Simulation summary

Fe7Co (I4/mmm, #139) by PBEsol → density of electronic states g(E) within roughly 0.4 eV on either side of the Fermi level 0.872 states/eV per atom, near-E_F spin polarization 22.36 %, max. atomic spin moment m_s 2.395 μ_B
Sc2PTe2, chlorine-for-tellurium substitution in a sheet, 4.17% Cl by SG4 → density of electronic states g(E) within roughly 0.4 eV on either side of the Fermi level 0.363 states/eV per atom
Ba2LaRuO6 (R-3, #148), neutral missing oxygen atom, 30-atom cell by LC-ωPBE (remark: not the ground state) → calculated energy of the lowest unoccupied state relative to the highest occupied state 5.639 eV, total spin magnetic moment of the cell 7 μ_B, max. atomic spin moment m_s 1.993 μ_B
(100) Cs2PbCl2At2 surface (I4/mmm, #139), 8.5 Å film by HSE06 → mean nearest-neighbor separation 3.197 Å, height difference between the highest and lowest nuclei in the film 5.772 Å, shortest interatomic distance d_min 2.772 Å
Sc3RuPd2 (P4/mmm, #123) by PBEsol → density of electronic states g(E) within roughly 0.4 eV on either side of the Fermi level 0.504 states/eV per atom
NiAu2, slab model of the (001) surface, about 13 Å thick by LDA → work function 5.20 eV
(10-11) hexagonal Ta2N surface (P-31m, #162), 13.4 Å film by mBEEF → work function 3.61 eV
BaNi3 (R-3m), (11-20) surface, 12.2 Å film by HSE06 → calculated E_g 0.00 eV
NaReF6 (Fm-3m, #225) by optB88-vdW → density of electronic states g(E) within roughly 0.4 eV on either side of the Fermi level 0.519 states/eV per atom, near-E_F spin polarization 99.82 %, max. atomic spin moment m_s 1.404 μ_B
Tl5F3Br2 (C2/m, #12) by r2SCAN → polycrystalline shear wave velocity 0.685 km/s, Debye temperature from elastic wave velocities 75.08 K
Ba2MgBi2 (Cmc21) by PET-MAD-S 1.6 (machine-learned potential) (remark: without LO-TO splitting) → highest optical phonon frequency at Γ 207 cm⁻¹
CrZn6 (I4/mmm, #139) by r2SCAN → density of electronic states g(E) within roughly 0.4 eV on either side of the Fermi level 0.340 states/eV per atom, max. atomic spin moment m_s 2.958 μ_B
ordered Cd0.8Hg0.2O (C2/m, #12) by PBEsol (remark: without LO-TO splitting) → highest optical phonon frequency at Γ 400 cm⁻¹
CaMnFeSi2 (I-4m2), Cr substituting for Fe, 1 in 5 by HSE06 (remark: doubtful: it includes the strain energy of another functional's geometry) → ΔE_sub -0.38 eV
CaAgP (P-62m, #189) by r2SCAN → volume 19.9 Å³/atom [observed: volume = 19.93 Å³/atom (diffraction)]
Sc5Si2Sb (Fmmm, #69), hafnium-for-scandium substitution (9-fold site), 1 in 20 by PBEsol → ΔE_sub 0.32 eV
(010) ordered Cd0.4Hg0.6S0.2Te0.8 surface (Cm, #8), 9.0 Å film by optPBE-vdW → ionisation energy 5.36 eV
Sc2Co3Si (P63/mmc), (10-10) surface, 4.3 Å film by PBEsol → density of electronic states g(E) within roughly 0.2 eV on either side of the Fermi level 1.064 states/eV per atom, max. atomic spin moment m_s 1.018 μ_B
NaLiMnS2 (P1, #1), neutral missing lithium atom, 30-atom cell by r2SCAN (remark: doubtful) → total spin magnetic moment of the cell 0.415 μ_B, max. atomic spin moment m_s 4.266 μ_B
K2NaCoN6O12 (Fm-3, #202), neutral missing potassium atom, 44-atom cell by r2SCAN → total spin magnetic moment of the cell 1 μ_B, max. atomic spin moment m_s 0.053 μ_B
La2Zn4Al3Si (P-4m2, #115), neutral missing aluminum atom (5-fold site), 40-atom cell by PBEsol → density of electronic states g(E) within roughly 0.4 eV on either side of the Fermi level 0.334 states/eV per atom
Y2ScIn3Se6 (C2/m, #12) by PET-OMat-S (machine-learned potential) → volume 27.9 Å³/atom
Au2In3 (P63/mmc), (0001) surface, 19.9 Å film by r2SCAN → work function 3.83 eV
Sc2RhZn (Fm-3m, #225) by PET-MAD-S 1.6 (machine-learned potential) → volume 17.4 Å³/atom